Calculated properties

Crystal  Symmetry  Case  measured  Method  Remark  Result
Al$_2$NP  Pmn2$_1$  under biaxial strain of -1% in the (001) plane  -  r2SCANh  -  calculated smallest valence-to-conduction band gap at the same k-point 1.227 eV
Ga$_3$Cd$_3$Sb$_3$SeS$_2$  Cm  -  -  mBEEF  doubtful: it includes the strain energy of another functional's geometry  ΔE$_f$ -0.45 eV atom⁻¹
Ga$_5$BN$_6$  P3m1  -  -  r²SCAN  without LO-TO splitting  highest phonon wavenumber at q = 0 (without LO–TO splitting) 1132 cm-1
cinnabar (HgS)  P3221  +2% biaxial strain in the (0001) plane  unstrained HgS (P3221): band gap = 2.0 eV  HSE06+D3(BJ)  -  calculated band gap 2.25 eV
β-HfMo2O8  C2/c  +3% uniaxial strain along [100]  -  GGA-PBEsol  -  lowest Γ-point phonon frequency excluding acoustic modes (imaginary reported as negative) 60.74 cm-1
KTl3Br4  Pm-3m  -  -  DFT-LDA  -  CBM effective mass 0.26 m_0
SiGeO$_4$  P1  -  -  r2SCAN+D3(BJ)-ATM  -  average high-frequency dielectric constant 2.353; long-wavelength index of refraction (isotropic average) 1.534
Zr$_3$MgN  Pm$\bar{3}$m  -  -  mBEEF  -  ΔE$_f$ -0.78 eV atom⁻¹
MgCdPt2O6  R3  on the lattice of MgZnPt2O6  -  GGA-PBEsol  doubtful  static k value 13.7
Ni$_3$Ca$_2$As  R$\bar{3}$m  -  -  HSE  -  bulk modulus B$_0$ 92 GPa
NiYB$_2$  Amm2  -  -  DFT-LDA  -  lowest Γ-point phonon frequency excluding acoustic modes (imaginary reported as negative) 152.1 cm-1
Bi$_2$ZrCa  R$\bar{3}$m  under uniaxial strain of +2.4% in the [1$\bar{1}$00] direction  -  HSE12s  -  lowest Γ-point phonon frequency excluding acoustic modes (imaginary reported as negative) 87.06 cm-1
PtNiAgAl3  P4mm  on the lattice of PtNiCuAl3  -  r²SCAN  without LO-TO splitting  highest phonon wavenumber at q = 0 (without LO–TO splitting) 428 cm-1
PtNbGe  P6$_3$mc  -  PtNbGe (Pnma): band gap = 0 eV (metallic, no gap)  GGA-PBEsol  -  calculated band gap 0.00 eV
KLiCdS2  P2/c  -  -  GGA-PBEsol  -  Debye temperature from elastic constants 181.0 K
Pt$_2$LaMgP$_2$  P$\bar{3}$m1  -  -  HSEsol  -  bulk modulus B$_0$ 121 GPa
Mg2ScZrAu2Ag2  P-4m2  -  -  WC  -  density of states within about 0.2 eV of the Fermi energy 0.598 states/eV per atom
Zn$_2$SrP$_2$  P$\bar{3}$m1  -  band gap = 1.7 eV (powder, diffuse reflectance)  HSE  -  calculated band gap 1.49 eV
RhNa$_2$CsCl$_6$  R$\bar{3}$  at a pressure of 6 GPa  -  GGA-PBEsol  -  volume 22.6 A^3/atom
gamma-GeSi$_2$N$_4$  -  at a pressure of 2.5 GPa  -  GGA-PBEsol  -  volume 8.7 A^3/atom
AlPt$_2$MgCa  I$\bar{4}$m2  -  -  r²SCAN  without LO-TO splitting  highest phonon wavenumber at q = 0 (without LO–TO splitting) 338 cm-1
Pt$_2$Ni$_2$W  C2/m  -  -  r²SCAN  -  volumetric mass density 17.14 g/cm3; mean nearest-neighbour distance 2.591 Å; unit-cell edge length a 8.322 Å; lattice parameter b 3.726 Å; c 5.991 Å; lattice angle β of the conventional cell 133.8 °
GaAlFe$_6$Si$_4$  I4/mmm  under uniaxial strain of +3% in the [001] direction  -  HSE  -  calculated band gap 0.00 eV
GaNi$_4$Ti  F$\bar{4}$3m  in the unit cell of ZrNi$_4$Ga  -  GGA-PBEsol  -  density of states within about 0.2 eV of the Fermi energy 0.957 states/eV per atom; orientationally averaged unscreened plasma frequency 2.881 eV; directionally averaged resistivity–mean free path product 14.27 10⁻¹⁶ Ω m²